Simulation summary

Compound; Space group; Case; measured; Theory; Remark; Atomic volume [Å3/atom]
LiCu2SbS4; I-42m; -; -; vdW-DF3-opt1; -; 20
AgAlSe2; P3m1; -0.75% [1-100] uniaxial strain; unstrained AgAlSe2 (I-42d): volume = 23.83 Å³/atom (diffraction); revTPSS; -; 21
LaSF; P-6m2; -; LaSF (P4/nmm): volume = 19.09 Å³/atom (diffraction); PET-MAD-S 1.6 (machine-learned potential); -; 20
CrPb2; I4/mmm; -; -; LDA; not the ground state; 23
CuSiO3; R-3; -; -; r2SCAN; -; 9
InGa3P3Sb; P3m1; (11-20) biaxial strain, ε = +1.6%; -; HSE06; -; 24
PtZn2Al; P6_3/mmc; -; -; BEEF-vdW; -; 16
AlB4P5; R3m; -; -; r²SCAN+SOC; -; 13
TiMo3; P4/nmm; -; -; PBEsol; -; 15
ScAl2N3; P3m1; external pressure of 12 GPa; -; PET-MAD-S 1.6+D3(BJ) (machine-learned potential); -; 11
MgZnHg4Se4Te2; Cm; at 8 GPa; -; PET-MAD-S 1.6 (machine-learned potential); -; 25
Sr2CaPbTe4; P2/m; +1.5% [001] uniaxial strain; -; LDA; -; 34